At the hybrid DFT (HSE06) level, Au₂In₂Bi in Cmc2₁ shows a calculated band gap of 0.0 eV. According to hybrid DFT (HSE06), the (010) facet of Ga₂SSe₂ in Cm (5.6 Å film) has a calculated band gap of 2.7 eV. According to rVV10, ScHI₂ in R3m has a calculated band gap of 1.9 eV. At the r2SCAN+SOC level, the (100) facet of CaYAgS₃ in P2₁/m (7.3 Å film) shows a calculated band gap of 1.1 eV. According to hybrid DFT (HSE06), a (001)-cut slab of Sc₅Bi₄Se (about 15 Å thick (on the ordered crystal's own axes)) has a calculated band gap of 0.0 eV. At the r2SCANh level, ordered K₂PdTe₀.₅Se₁.₅ in Cm shows a calculated band gap of 1.8 eV. According to DFT (PBEsol), the (010) facet of YPdGa₂ in Cmcm (10.0 Å film) has a calculated band gap of 0.0 eV. Experimentally, ZnSnAs2 (I-42d) has a band gap of 0.73 eV (chalcopyrite, 300 K). According to HSEsol, chalcopyrite zinc tin arsenide has a calculated band gap of 0.8 eV. According to HISS+SOC, the (11-20) facet of CaLa₂P in R-3m (4.0 Å film) has a calculated band gap of 0.0 eV. According to hybrid DFT (HSE06), Hf₃Co₂Si₂Ge in Cmc2₁ has a calculated band gap of 0.0 eV. At the hybrid DFT (HSE06) level, ordered Mg₀.₂₅Cd₀.₅Hg₀.₂₅Se₀.₂₅Te₀.₇₅ in P1 shows a calculated band gap of 1.2 eV. At the PBEsol+DMFT level, Y₄Mn₃Re₃Ni₂Si₈ in I-42m shows a calculated band gap of 0.0 eV. According to DFT (PBEsol), the (11-20) facet of Ba₂Pt₆GaAs in R-3m (13.4 Å film) has a calculated band gap of 0.0 eV. According to r2SCAN+D3(BJ), Hg₂SrZnO₄ in P2/m has a calculated band gap of 1.8 eV. At the HISS+SOC level, the (100) facet of SrAgTaS₄ in P2₁/m (11.8 Å film) shows a calculated band gap of 3.0 eV. At the DFT (PBEsol) level, FeCN2 in P63/mmc (remark: not the ground state) shows a calculated band gap of 0.0 eV. According to DFT (r2SCAN), InSb₂Te₄ in R-3m has a calculated band gap of 0.0 eV. According to hybrid DFT (HSE06), ordered HfZr₀.₅Ti₀.₅N in Amm2 has a calculated band gap of 0.0 eV. At the DFT (r2SCAN) level, the (100) facet of Ag₂Cu₃ in P4/mmm (9.7 Å film) shows a calculated band gap of 0.0 eV. In experiments on Zr0.5Ti0.5O2 (alloy, Pbcn), the band gap is 3.65 eV (diffuse reflectance at room temperature). At the v2-sregTM level, ordered Zr₀.₅Ti₀.₅O₂ in I-4m2 shows a calculated band gap of 2.5 eV. According to HSE06+D3, ordered Hf₀.₆Zr₀.₄S₁.₈Te₀.₂ in Cm has a calculated band gap of 0.7 eV. At the hybrid DFT (HSE06) level, the (001) facet of Ni₂SeTe₂ in P-1 (5.0 Å film) shows a calculated band gap of 0.0 eV. At the HSEsol level, the (010) facet of barium manganese fluoride (BaMnF₄) in Cmc2₁ (15.1 Å film) (remark: not the ground state) shows a calculated band gap of 4.2 eV. At the DFT (r2SCAN) level, ordered BaSrHf₀.₅Ti₀.₅S₄ in Amm2 shows a calculated band gap of 0.5 eV. At the HSE12s+SOC level, ordered CdSe₀.₅Te₀.₅ in Pmc2₁ shows a calculated band gap of 1.3 eV. At the HSEsol level, the (010) facet of LiAuP₂ in C2/m (4.8 Å film) shows a calculated band gap of 1.8 eV. According to WC, the (110) facet of NbW₂Mo in Fm-3m (11.2 Å film) has a calculated band gap of 0.0 eV. According to HISS, Sr₂AlBiO₆ in I4/m has a calculated band gap of 3.4 eV. According to hybrid DFT (HSE06), the (110) facet of ZrIrPdAl in F-43m (9.0 Å film) has a calculated band gap of 0.0 eV. According to hybrid DFT (HSE06), CaCo₂N₂ in I4/mcm has a calculated band gap of 0.0 eV. At the DFT (r2SCAN) level, NiPdPt₂Sn₂ in Pm shows a calculated band gap of 0.0 eV. At the HISS level, a (11-20)-cut slab of ScMoC₂ (about 8 Å thick (on the ordered crystal's own axes), with Y for the outermost Sc) shows a calculated band gap of 0.0 eV.